1. Sr2Rh4NiP3 [P-4m2], +1% biaxial strain in the (100) plane: SevenNet-0 (machine-learned potential) strain energy Es 1.228 meV/atom, direction-averaged in-plane stress σip (positive for tension) 1.142 GPa
2. trigonal ZrTi2Se6 [P-31m]: HSE06+D3(BJ) (remark: doubtful) calculated band-gap energy 0.37 eV
3. orthorhombic ZnP2 (zinc diphosphide) [Pna21], under 20 GPa: PBEsol volume 16.3 Å³/atom; vs lab value: ZnP2 (P41212) at ambient pressure: volume = 19.99 Å³/atom (diffraction)
4. orthorhombic Ba2GeO4 (barium orthogermanate) [Ama2]: DD-RSH-CAM calculated smallest direct gap 6.810 eV